K₂CuBr in Cmcm / PBEsol (remark: without LO-TO splitting) / ω_max(Γ): 244 cm^-1
wurtzite GaAs in P63mc, +6.75% shear strain between [0001] and [11-20] / bond-order (force field) (remark: without LO-TO splitting) / ω_max(Γ): 309 cm^-1 [measured: GaAs (P63mc): highest zone-centre phonon = 267 cm⁻¹ (nanostructure, Raman scattering at room temperature)]
AgGeSb in P6₃mc, in the unit cell of NaGeSb / r²SCAN (remark: without LO-TO splitting) / ω_max(Γ): 182 cm^-1
WPt₂Cu in P4/mmm, (100) plane strained biaxially by -0.75% / HSE06 (remark: without LO-TO splitting) / ω_max(Γ): 221 cm^-1
TiNbMn₂ in P4/mmm / PBEsol (remark: without LO-TO splitting) / ω_max(Γ): 334 cm^-1
Zr₂VFe₃ in R3̄m, under 16 GPa / MACE-MPA-0 (machine-learned potential) (remark: without LO-TO splitting) / ω_max(Γ): 329 cm^-1
Ba3Au2Zn2As4 in P-3m1 / BLYP (remark: without LO-TO splitting) / ω_max(Γ): 176 cm^-1
ScSeF in P6₃/mmc / AM05 (remark: without LO-TO splitting) / ω_max(Γ): 358 cm^-1